CaNb2O(P4O13)(P2O7) (C2/m): theory against experiment

Volume
- calculated, r2SCAN meta-GGA: 14.62 Å³/atom
- measured: 14.41 Å³/atom (diffraction)